DFT results

Crystal  Symmetry  Case  Method  Remark  Result  expt.
SnZnSeTe  Pm  -2% biaxial strain in the (001) plane  PET-OMat-S (machine-learned potential)  -  mean atomic volume 29.9 Å³/atom  -
HfZrTaNbS8  P2/m  -  PET-MAD-S 1.6 (machine-learned potential)  doubtful: it includes the strain energy of another functional's geometry  E_f -1.47 eV atom⁻¹  -
monoclinic HfW₃Mo₂N₆  C2/m  -3.6% (001) biaxial strain  PBE  -  mean atomic volume 9.9 Å³/atom  -
rhombohedral TaMoC₂  R3̄m  at 9 GPa  MS2  -  DOS within ~0.2 eV of EF 0.431 states/eV per atom; mean Fermi speed 5.942 10⁵ m/s  -
rhombohedral ScIn₂AlO₆  R3  +2.4% (0001) biaxial strain  PBEsol  -  strain energy 14.53 meV per atom; mean in-plane normal stress in the tension-positive convention 8.575 GPa  -
rhombohedral BiAlO₃  R3m  -  PBEsol  -  calculated energy gap 2.47 eV  -
AuGaPAs  Pmm2  -  PBE  -  E_f -0.05 eV atom⁻¹  -
tetragonal HfZr₂SnO₈  P4̄m2  -  GW (G₀W₀@PBE)  -  calculated energy gap 3.63 eV  -
monoclinic MgMnZnN₃  Cc  -2.4% (100) biaxial strain  PET-OMat-S (machine-learned potential)  -  strain energy 9.180 meV per atom; mean in-plane normal stress in the tension-positive convention -5.148 GPa  -
WMoTe₄  -  isolated sheet, +1.5% uniaxial strain along the shortest lattice vector  PBE  -  conduction band minimum below the vacuum level 3.80 eV  -
epsilon-AuSn₂  -  -1.5% (001) biaxial strain  PET-MAD-S 1.6 (machine-learned potential)  -  strain energy 1.276 meV per atom; mean in-plane normal stress in the tension-positive convention -0.400 GPa  -
LiNbF3  P63/mmc  -  PET-OMat-S (machine-learned potential)  -  lowest optical-branch frequency at the BZ center (negative for an imaginary mode) 39.52 cm⁻¹  -
CuAu-ordered GaAlAs2  P-4m2  -  PBE  -  ρ_calc 4.325 g/cc; mean nearest-neighbour (NN) spacing 2.484 Å; cell length a 4.065 Å; c 5.728 Å; As-site bond length averaged over the 4 nearest neighbours 2.486 Å  -
alpha-quartz SiO₂  P3₂21  uniaxial strain ∥ [0001]: -2%  PBEsol  without LO-TO splitting  highest-frequency Γ mode without LO–TO splitting 1136 cm⁻¹  unstrained SiO2 (P3221): highest zone-centre phonon 1157 cm⁻¹ (1.5 K, infrared reflectivity fit)
monoclinic PbS₂O₅  P2₁/c  under biaxial strain of +3% in the (001) plane, other dimensions fixed  PBEsol  -  calculated Eg (direct) 3.659 eV  -
cubic SnTe₂O₆  Pa3̄  -  optB86b-vdW  doubtful: it includes the strain energy of another functional's geometry  E_f -1.36 eV atom⁻¹  -